First-principles data

formula  symmetry  case  functional  remark  result  experiment
Pt9Nb2Mg  P4/mmm  -  PBEsol  -  ρ_calc 17.78 g/cm^3; average nearest-neighbour interatomic distance 2.735 Å; a-axis length 3.944 Å; c 11.80 Å; avg. NN distance at the Nb site (12 neighbors) 2.776 Å  -
CuNpNO  P4/nmm  -  MACE-MPA-0 (machine-learned potential)  -  lowest optical-branch frequency at the BZ center (negative for an imaginary mode) -70.88 1/cm  -
SrTe3  P-421m  -  HSE06  -  calculated electronic band gap 1.27 eV  -
YCr2Ge2  I4/mmm  -  SCAN  -  magnetic moment per atom 0.00 μ_B/atom  -
TiMo2TaSi4  Pmm2  -  HSE06  doubtful: it includes the strain energy of another functional's geometry  formation enthalpy -0.35 eV per atom  -
Pd4Au3  I4/mmm  -  HSE06  -  V/N 16.2 Å^3/atom  -
SmSF  P4/nmm  P = 16 GPa  HSE06  -  maximum atom-resolved spin moment 4.911 μ_B  -
Ge2SSeTe2  P2  at the lattice parameters of Sn2SSeTe2  PBEsol+SOC  -  calculated E_g^dir 0.225 eV  -
AgAuNiSn  P3m1  -  r²SCAN  -  V/N 17.6 Å^3/atom  -
SnCdZn2Ca2Ba  R3m  -  PET-OMAD-S (machine-learned potential)  -  V/N 28.0 Å^3/atom  -
Cu3Ni2Co2  Imm2  -  PBEsol  -  V/N 10.8 Å^3/atom  -
NbCdZnN3  Cm  -  r²SCAN  -  conduction-band effective mass 1.11 m₀  -
HgCd2S3  Imm2  -  PBEsol  -  V/N 25.1 Å^3/atom  -
Ni2Ir2GeSi  P4/mmm  -  PBEsol  -  V/N 14.0 Å^3/atom  -
AlCdPt6  P4/mmm  -  PET-OMat-S (machine-learned potential)  -  V/N 15.8 Å^3/atom  -
Fe2TiSr3O9  P4/mmm  +1.6% [110] uniaxial strain  TASK  -  magnetic moment per atom 0.53 μ_B/atom  -
C10H8As3O6Nb  C2  -  r2SCAN+D3(BJ)  -  ρ_calc 2.374 g/cm^3; average nearest-neighbour interatomic distance 1.296 Å; a-axis length 10.10 Å; length of lattice vector b 14.93 Å; c 6.480 Å; β (conventional cell) 129.1 °  -
C6Al2Cl10N2S4  P-1  -  r2SCAN+D3(BJ)  doubtful  conduction-band effective mass 2.13 m₀  -
Mg3Pb2S4Se  R3m  -  PBEsol  -  calculated electronic band gap 0.91 eV  -
Al8PAs5Sb2  R3m  -0.5% (11-20) biaxial strain  PET-OMat-S (machine-learned potential)  -  strain energy per atom 0.549 meV per atom; mean in-plane normal stress in the tension-positive convention -0.695 GPa  -
Nb2PtSe6  C2/m  P = 3 GPa  rev-vdW-DF2  -  electronic density of states near the Fermi level (within about 0.2 eV) 0.215 states/eV per atom  -
Ca3SiO  Imma  +1% [100] uniaxial strain  r²SCAN  -  V/N 21.0 Å^3/atom  unstrained Ca3SiO (Pnma): volume 20.98 Å³/atom (diffraction)
PdMnFe2  Fm-3m  -  MS-PBEl  -  V/N 13.2 Å^3/atom  -
Al2GaInO6  Cm  -  r2SCAN+D3(BJ)  -  direction-averaged optical dielectric constant 3.605; directionally averaged long-wavelength refractive index 1.899  -